Task: estimate the Stillinger-Weber (force field) result for an isolated sheet of MoWS4 (in-plane strain: +4%, biaxial).
Answer: total energy per atom referenced to zero strain 36.47 meV atom⁻¹ and average in-plane stress (tensile positive) 4.697 N/m

Q: What does DFT-PBE give for AlSc4N5 [#166] (remark: doubtful: the gap is so narrow that the bands may be inverted)?
A: The effective mass of electrons is 0.27 m0.

Q: What does DFT-PBEsol give for NiPtGeSi [#6]?
A: The density of electronic states g(E) within roughly 0.2 eV on either side of the Fermi level is 0.270 states/eV per atom.

Task: estimate the SevenNet-l3i5 (machine-learned potential) result for Pd3Co5 [#6] (+1% biaxial (100) strain at constant perpendicular cell length).
Answer: total energy per atom referenced to zero strain 3.393 meV atom⁻¹ and mean in-plane stress σ_∥ (positive = tensile) 4.074 GPa

Q: What does PBE+D3(BJ) give for Mo3TaS8 [P-6m2]?
A: The density is 5.693 g/cm3, the mean nearest-neighbour distance is 2.416 Å, the cell parameter a is 3.188 Å, the lattice constant c is 24.03 Å and the average of the 6 shortest interatomic distances from the Ta site is 2.442 Å.

Task: estimate the WC result for WGeSiO6 [#3] (remark: doubtful: it includes the strain energy of another functional's geometry).
Answer: ΔE_f -1.97 eV/atom

Q: What does PBE+U give for AlFeBi2O6 [#123] (remark: doubtful)?
A: The magnetic moment is 0.49 Bohr magnetons per atom.

Task: estimate the SevenNet-0+D3(BJ) (machine-learned potential) result for TeI2 [#136] (remark: doubtful: it relaxed to a cell whose proportions differ from the given one's by over 8%).
Answer: cell volume per atom 39.9 Å³ per atom

Q: What does DFT-PBEsol give for Zn5S3Se2 [#160]?
A: The cell parameter a is 3.862 Å, the lattice constant c is 47.46 Å, the density is 4.722 g/cm3 and the mean nearest-neighbour distance is 2.340 Å.

Q: What does DFT-r2SCAN give for TiLaNO2 [#51] (at p = 10 GPa)?
A: The directionally averaged hole effective mass (harmonic mean) is 0.484 m0.

Experimentally, unstrained C (diamond, Fd-3m) has an electron mass of 0.386 m_e (single crystal, conductivity, time-resolved cyclotron resonance).
Q: What does rSCAN give for BC8 C (+1.2% equibiaxial strain in (110))?
A: The effective mass of electrons is 0.41 m0.

Q: What does rev-vdW-DF2 give for Sb2STe2 [#8] (at p = 4.5 GPa)?
A: The cell volume per atom is 26.7 Å³ per atom.

Q: What does r2SCANh give for Cd5S2Se2Te [#119] (+1.5% equibiaxial strain in (100))?
A: The computed lowest direct bandgap is 1.313 eV.

Task: estimate the MACE-MPA-0 (machine-learned potential) result for MnP-type NiSi (+1.5% equibiaxial strain in (001)).
Answer: total energy per atom referenced to zero strain 4.080 meV atom⁻¹ and mean in-plane stress σ_∥ (positive = tensile) 3.509 GPa

Q: What does HSE03 give for a sheet of GaSbSeTe2 (remark: doubtful)?
A: The EA is 4.38 eV.

Q: What does PBE+D3(BJ) give for WMo3S7Se [P3m1] (-1% biaxial strain in the (0001) plane)?
A: The cell volume per atom is 17.3 Å³ per atom.

Q: What does PBE+U give for Eu2Cu3P2As2 [Ibam]?
A: The magnetic moment is 1.54 Bohr magnetons per atom.

Task: estimate the DFT-PBEsol result for WZrN2 [#187].
Answer: density of electronic states g(E) within roughly 0.2 eV on either side of the Fermi level 0.161 states/eV per atom and mean Fermi velocity ⟨v_F⟩ 2.921 10⁵ m/s

Task: estimate the DFT-PBEsol result for Bi2NbTa [#44].
Answer: frequency of the lowest Γ-point optical mode (negative values denote imaginary frequencies) 81.53 cm^-1

Q: What does PET-OMAD-S (machine-learned potential) give for VSc2N3 [#164] (+3.6% axial strain in the [11-20] direction)?
A: The total energy per atom referenced to zero strain is 15.23 meV atom⁻¹ and the σ (uniaxial, tension positive) is 13.35 GPa.

Task: estimate the DFT-r2SCAN result for an isolated sheet of BN.
Answer: directionally averaged hole effective mass (harmonic mean) 0.654 m0

Task: estimate the vdW-DF-C09 result for AlGaHfMoO8 [Cm] (+2.4% biaxial strain in the (010) plane) (remark: doubtful).
Answer: directionally averaged hole effective mass (harmonic mean) 5.150 m0

Task: estimate the DFT-PBE result for Ba2PSbO6 [#225].
Answer: polycrystalline transverse sound velocity 3.223 km s⁻¹ and θ_D from elastic constants 449.4 K

Task: estimate the HSE06@PBE result for Sn2BiLiO6 [#123].
Answer: computed lowest direct bandgap 4.259 eV

Q: What does DFT-PBE give for Nb3TaP4 [#25]?
A: The cell volume per atom is 16.0 Å³ per atom.

Task: estimate the DFT-PBEsol result for AlLa2As3 [#187] (at p = 1 GPa).
Answer: relative change in volume ΔV/V_0 -1.440 %

Q: What does HSE06@PBE give for In8TeSSe6 [#160] (-3% equibiaxial strain in (0001))?
A: The computed lowest direct bandgap is 1.500 eV.

Experimentally, TiSrO3 (Pm-3m) has a band gap of 3.2 eV (bulk).
Task: estimate the PBE+SOC result for cubic TiSrO3.
Answer: computed electronic band gap 1.87 eV

Task: estimate the HSE06@PBE result for GePSe3 [#14].
Answer: computed lowest direct bandgap 2.252 eV

Q: What does DFT-PBE give for Au4PbBi [F-43m] (+1.6% biaxial strain in the (001) plane)?
A: The cell volume per atom is 22.5 Å³ per atom.

Task: estimate the SevenNet-0 (machine-learned potential) result for NbTaC2 [#74].
Answer: bulk modulus 306 GPa

As measured, NbN (hexagonal epsilon-NbN, P63/mmc) has a shear modulus of 200.5 GPa (ceramic, 300 K, ultrasonic interferometry). As measured, NbN (hexagonal) has a Young's modulus of 480 GPa.
Task: estimate the PET-OMAD-S (machine-learned potential) result for delta′-NbN [#194].
Answer: isotropic shear modulus μ (Hill approximation) 191.8 GPa, Hill-averaged Young's modulus 475.1 GPa, elastic stiffness constant C11 500.1 GPa, elastic stiffness constant C12 187.1 GPa, elastic stiffness constant C13 162.2 GPa and elastic stiffness constant C33 736.2 GPa